Simulation summary

monoclinic MnLa$_{3}$LiO$_{7}$ (P2$_{1}$/m, monoclinic) was studied in PBE+U, where its largest spin moment on one atom equals 2.990 μB.
Within DFT (r2SCAN), orthorhombic SnMoO$_{4}$ (Cmmm, orthorhombic) is found to have a largest spin moment on one atom of 1.633 μB.
Within hybrid DFT (HSE06), cubic Al$_{4}$MnHgSe$_{8}$ (F-43m, cubic) (remark: not the ground state) is found to have a largest spin moment on one atom of 4.453 μB.
orthorhombic Ag$_{3}$Cd$_{2}$Eu (Cmmm, orthorhombic) was studied in DFT (PBEsol), where its largest spin moment on one atom equals 6.579 μB.
Within PBE+U, monoclinic Pt$_{2}$EuB$_{2}$ (C2/c, monoclinic) is found to have a largest spin moment on one atom of 6.680 μB.
Experiment gives CrCuO2 (R-3m) an ordered moment of 2.8 μB (for Cr, give or take 0.2, the largest moment of an elliptical helix, at 5 K, by neutron diffraction, on a single crystal). rhombohedral CrCuO$_{2}$ (R-3m, rhombohedral) was studied in DFT (r2SCAN) (remark: not the ground state), where its largest spin moment on one atom equals 2.878 μB.
triclinic Pt$_{2}$FeCuF$_{12}$ (P-1, triclinic) (-2.25% strain applied along the [100] axis) was studied in AM05, where its largest spin moment on one atom equals 3.901 μB.
CuCrHfSe4 (P2/m) (-2% uniaxial strain along [001]) was studied in hybrid DFT (HSE06), where its largest spin moment on one atom equals 3.113 μB.